Task: estimate the r²SCAN+D3(BJ) result for V2Ti2CN [Pm].
Answer: formation energy from the elements -0.99 eV/atom

Q: What does LDA give for LiInRuH6 [P312] (remark: without LO-TO splitting)?
A: The highest optical phonon frequency at Γ is 1970 1/cm.

Task: estimate the MACE-MPA-0 (machine-learned potential) result for Ti₄Al₃ [P6/mmm, No. 191] (+4.5% [11̄00]/[0001] shear strain) (remark: without LO-TO splitting).
Answer: highest optical phonon frequency at Γ 413 1/cm

Q: What does PBEsol give for BaMgZn₂Ga₂ [P3̄m1, No. 164] (remark: without LO-TO splitting)?
A: The highest optical phonon frequency at Γ is 213 1/cm.

Q: What does vdW-DF3-opt1 give for AuZn₂Ga [P4/mmm, No. 123]?
A: The formation energy from the elements is -0.10 eV/atom.

Task: estimate the LAK result for W₂Ti₂CuAl₃ [P4mm, No. 99].
Answer: volume per atom 15.5 Å³/atom

As measured, V2AlC (211 MAX phase, P63/mmc) has a resistivity of 25 μΩ cm (300 K).
Task: estimate the r2SCAN result for vanadium aluminum carbide [R3m, No. 160].
Answer: intrinsic resistivity at 300 K 19.3 μΩ·cm

When unstrained CdS (F-43m) is measured, the volume is 24.81 Å³/atom (diffraction).
Task: estimate the HSE06 result for cadmium sulfide [R3m, No. 160] (under biaxial strain of +1.5% in the (0001) plane).
Answer: volume per atom 25.9 Å³/atom